CdSnF6 [R-3] was studied in PET-MAD-S 1.6 (machine-learned potential) (remark: doubtful: it relaxed to a cell whose proportions differ from the given one's by over 8%), where its atomic volume equals 14.9 Å^3/atom. As measured, it has a volume of 15.06 Å³/atom (diffraction).

Within PET-OMat-S (machine-learned potential), orthorhombic HfZr2TiO8 [C222, orthorhombic] (+1.6% uniaxial strain along [001], other dimensions held) is found to have an E_strain of 2.885 meV atom⁻¹ and an applied uniaxial stress (σ > 0 for tension) of 4.114 GPa.

Within PBE, vacancy-ordered double perovskite Cs2TeCl6 (-0.8% uniaxial strain along [110]) (remark: doubtful) is found to have a hole effective mass (harmonic mean over directions) of 2.635 m_e.

Within r2SCAN, orthorhombic Si8CGe7 [Amm2, orthorhombic] (+2% uniaxial strain along [100]) is found to have a lattice parameter a of 3.898 angstrom, a b of 15.23 angstrom, a lattice constant c of 10.71 angstrom, a density of 3.892 g/cc, an average nearest-neighbor distance of 2.277 angstrom and a minimum first-shell coordination distance d_min of Si of 1.938 angstrom.

triclinic HgV2P4O14 [P-1, triclinic] (-1% biaxial strain in the (010) plane) was studied in r2SCAN, where its longest V–neighbour distance in the first coordination sphere equals 2.079 angstrom.

rhombohedral GaSb [R-3m, rhombohedral] was studied in PBEsol, where its atomic volume equals 28.8 Å^3/atom.

Within WC, a 2D sheet of BiSbGa2Te6 (+6% biaxial strain in its plane) (remark: doubtful) is found to have a conduction band minimum below the vacuum level of 4.96 eV.

Within PBEsol, monoclinic ordered Cd0.25Zn0.75S [Pm, monoclinic] (-1.6% biaxial strain in the (100) plane) is found to have a calculated E_gap of 1.66 eV. In experiments on Cd0.25Zn0.75S (alloy, P63mc), the band gap is 3.2 eV (film, optical absorption).

Within PBE+U, rhombohedral Gd2Fe15Ga2C3 [R-3m, rhombohedral] is found to have a largest local spin magnetic moment μ_spin of 6.990 Bohr magnetons.

tetragonal Zn4ZrSb2As2 [P4/mmm, tetragonal] was studied in r2SCAN, where its atomic volume equals 22.5 Å^3/atom.

Within GLLB-SC, monoclinic Y2TaNbO8 [P2, monoclinic] (at 12 GPa) is found to have a hole effective mass (harmonic mean over directions) of 2.190 m_e.

Within r2SCAN, alpha-alane (AlH3) (+2% uniaxial strain along [0001], other dimensions held) is found to have an average electron effective mass of 0.32 m_e.

Within LDA, orthorhombic NbReB [Fmmm, orthorhombic] is found to have a density of electronic states g(E) within roughly 0.2 eV on either side of the Fermi level of 0.675 states/eV per atom.

monoclinic TiBr4 [C2/c, monoclinic] (-1.2% biaxial strain in the (001) plane) was studied in PBE+D3(BJ), where its hole effective mass (harmonic mean over directions) equals 0.879 m_e, its E_strain equals 0.889 meV atom⁻¹ and its mean in-plane stress σ∥ (positive = tensile) equals -0.311 GPa.

Within GFN1-xTB (tight binding), a 2D sheet of ordered W0.5Mo0.5Se2 (-1% biaxial strain in its plane) is found to have a hole effective mass (harmonic mean over directions) of 0.978 m_e, an E_strain of 2.194 meV atom⁻¹ and a mean in-plane 2D stress (positive = tensile) of -1.127 N/m.

rhombohedral GdYPt2Pb2 [R3m, rhombohedral] was studied in PET-OMat-S (machine-learned potential), where its atomic volume equals 25.9 Å^3/atom.

monoclinic SbS2 [C2/c, monoclinic] was studied in PBEsol (remark: doubtful: the gap is so narrow that the bands may be inverted), where its average electron effective mass equals 0.49 m_e.

Within r²SCAN+SOC, trigonal Ga2InNSb2 [P3m1, trigonal] is found to have a density of electronic states g(E) within roughly 0.2 eV on either side of the Fermi level of 0.238 states/eV per atom.

Within PBE, rhombohedral Ag2Nb2O3Se3 [R3, rhombohedral] (at 4 GPa) is found to have an atomic volume of 17.3 Å^3/atom.

monoclinic ordered VAs0.5P3.5 [Cc, monoclinic] was studied in PBE, where its total magnetic moment per atom equals 0.12 μB per atom.

Within PBEsol, rhombohedral InGaAsSb [R3m, rhombohedral] (-0.75% uniaxial strain along [11-20]) is found to have a calculated E_gap of 0.00 eV.

trigonal Ga2AlN3 [P3m1, trigonal] (at 4 GPa) was studied in CHGNet 0.3.0+D3(BJ) (machine-learned potential), where its atomic volume equals 10.9 Å^3/atom.

Within GFN1-xTB (tight binding), W2S3Se [P3m1] is found to have an atomic volume of 17.4 Å^3/atom.

Within r²SCAN+rVV10, ScY3O6 [P-3m1] (remark: doubtful: it includes the strain energy of another functional's geometry) is found to have a ΔHf of -3.74 eV atom⁻¹.